Calculations on alpha-GaN with DFT-PBE yield an ε∞ (isotropic average) of 5.760 and a directionally averaged long-wavelength refractive index of 2.400. Experimentally, it has an electronic permittivity of 5.35 (wurtzite, high-frequency) and a refractive index of 2.33 (hexagonal, at 1240 nm, at 1 eV).
Calculations on B3Ca3LiMgN6 (space group R-3m) (biaxially strained by +1.2% in the (0001) plane) with r2SCAN+D3(BJ)-ATM yield an ε∞ (isotropic average) of 4.139, a directionally averaged long-wavelength refractive index of 2.034 and a birefringence n∥ − n⊥ relative to the optic axis of -0.034.
Calculations on zinc-blende AlSb with DFT-PBEsol yield an ε∞ (isotropic average) of 12.01, a directionally averaged long-wavelength refractive index of 3.465 and a birefringence n∥ − n⊥ relative to the optic axis of 0.000. Experimentally, it has an electronic permittivity of 10.2 (cubic) and a refractive index of 3.2 (298 K).
Calculations on CdSSeZn (space group P3m1) with DFT (LDA) (remark: doubtful) yield an ε∞ (isotropic average) of 7.264 and a directionally averaged long-wavelength refractive index of 2.695.
With PBE+D3, we obtain for wurtzite MgO (space group P63mc) an ε∞ (isotropic average) of 3.008, a directionally averaged long-wavelength refractive index of 1.734 and a birefringence n∥ − n⊥ relative to the optic axis of 0.032. In experiments on MgO (Fm-3m), the electronic permittivity is 2.95 (square of refractive index) and the refractive index is 1.735 (at 589 nm).
With DFT-PBEsol, we obtain for ClLi (space group Fm-3m) (fixed LiBr cell) an ε∞ (isotropic average) of 2.820, a directionally averaged long-wavelength refractive index of 1.679 and a birefringence n∥ − n⊥ relative to the optic axis of 0.000. As measured, unstrained ClLi (Fm-3m) has an electronic permittivity of 2.7 (table mostly at 300 K) and a refractive index of 1.662 (at 589 nm, 298 K).
With DFT-PBE, we obtain for diamond (C) (under biaxial strain of +3% in the (001) plane, other dimensions fixed) an ε∞ (isotropic average) of 5.858, a directionally averaged long-wavelength refractive index of 2.420 and a birefringence n∥ − n⊥ relative to the optic axis of -0.069. Measurements on unstrained C (diamond, Fd-3m) find an electronic permittivity of 5.67 (square of refractive index, labelled sodium D line) and a refractive index of 2.4 (293 K). Measurements on unstrained C (graphite, P63/mmc) find a size of the birefringence of 0.5 (single crystal).
Calculations on cubic O3SrTi (space group Pm-3m) (biaxially strained by +3% in the (001) plane) with DFT-PBE yield an ε∞ (isotropic average) of 6.315. Experiment gives unstrained O3SrTi (Pm-3m) an electronic permittivity of 6.1 (refractive index squared).
With PBE+D3(BJ), we obtain for BeS2Zn (space group P3m1) (biaxially strained by +3% in the (0001) plane) an ε∞ (isotropic average) of 5.519.
Calculations on zinc-blende SeZn (space group F-43m) with DFT-PBEsol (remark: doubtful) yield an ε∞ (isotropic average) of 7.529 and a directionally averaged long-wavelength refractive index of 2.744. Experimentally, it has an electronic permittivity of 5.9 (cubic) and a refractive index of 2.4 (at 2500 nm).
Calculations on willemite-II N4Si3 (under 3 GPa pressure) with DFT (LDA) yield an ε∞ (isotropic average) of 4.683. When N4Si3 (amorphous) at ambient pressure is measured, the electronic permittivity is 4.2.
With DFT-PBEsol, we obtain for FPSrZn (space group P4/nmm) (remark: doubtful) an ε∞ (isotropic average) of 7.485 and a directionally averaged long-wavelength refractive index of 2.736.
With DFT-PBE, we obtain for zinc-blende CSi (under 7.5 GPa pressure) an ε∞ (isotropic average) of 6.867, a directionally averaged long-wavelength refractive index of 2.621 and a birefringence n∥ − n⊥ relative to the optic axis of 0.000. Measurements on CSi (3C, F-43m) at ambient pressure find an electronic permittivity of 6.38 (298 K). Measurements on CSi (6-layer polytype, P63mc) at ambient pressure find a size of the birefringence of 0.043 (at 589 nm, Thibault's sodium-light value). Measurements on CSi (cubic, F-43m) at ambient pressure find a refractive index of 2.65 (at 589 nm).
With DFT-PBEsol, we obtain for Al5AsNP3 (space group Imm2) (remark: doubtful) an ε∞ (isotropic average) of 8.857 and a directionally averaged long-wavelength refractive index of 2.976.
Calculations on rutile TiO2 (space group P42/mnm) (+1% biaxial strain in the (001) plane, other dimensions held) with DFT (r2SCAN) yield an ε∞ (isotropic average) of 6.986, a directionally averaged long-wavelength refractive index of 2.643 and a birefringence n∥ − n⊥ relative to the optic axis of 0.259. In the lab, unstrained TiO2 (rutile, P42/mnm) shows an electronic permittivity of 7.37 (weighted mean over directions), a refractive index of 2.584 (at 618 nm) and a size of the birefringence of 0.287 (mean value).
With DFT (LDA), we obtain for Cd2O4S2TiZr (space group I4mm) (remark: doubtful) an ε∞ (isotropic average) of 7.456.
With DFT-PBE, we obtain for C6Si5Ti (space group P3m1) (remark: doubtful) an ε∞ (isotropic average) of 9.233 and a directionally averaged long-wavelength refractive index of 3.039.
With DFT-PBEsol, we obtain for Al2GaSb3 (space group Imm2) (remark: doubtful) an ε∞ (isotropic average) of 13.99 and a directionally averaged long-wavelength refractive index of 3.740.
Calculations on rhombohedral perovskite Cl3CsGe (+1.5% [1-100] uniaxial strain, lateral dimensions fixed) with DFT-PBE (remark: doubtful) yield an ε∞ (isotropic average) of 3.589 and a directionally averaged long-wavelength refractive index of 1.895.
With PBE+D3(BJ), we obtain for cubic GaP an ε∞ (isotropic average) of 10.31, a directionally averaged long-wavelength refractive index of 3.211 and a birefringence n∥ − n⊥ relative to the optic axis of 0.000. When GaP (F-43m) is measured, the electronic permittivity is 9.075 (single crystal) and the refractive index is 3.3 (at 650 nm).
With DFT-PBE, we obtain for AlCu2InO4 (space group P-3m1) (remark: doubtful) an ε∞ (isotropic average) of 5.425.
With DFT-PBE, we obtain for rock-salt PbTe (+1.5% [001] uniaxial strain, lateral dimensions fixed) (remark: doubtful) an ε∞ (isotropic average) of 26.39 and a directionally averaged long-wavelength refractive index of 5.137. Experimentally, PbTe (Fm-3m) has an electronic permittivity of 34.3 (8e+18 carriers per cm³, 300 K, p-type, infrared reflectivity). Experimentally, unstrained PbTe (Fm-3m) has a refractive index of 5.7 (infrared).
With PBE+D3(BJ), we obtain for ordered AlAs0.5P0.5 (space group P-4m2) (-1% axial strain in the [110] direction) an ε∞ (isotropic average) of 8.822.
Calculations on OZn (space group P42/mnm) with PBE+D3 (remark: doubtful) yield an ε∞ (isotropic average) of 4.992. Experiment gives OZn (wurtzite, P63mc) an electronic permittivity of 3.7 (298 K).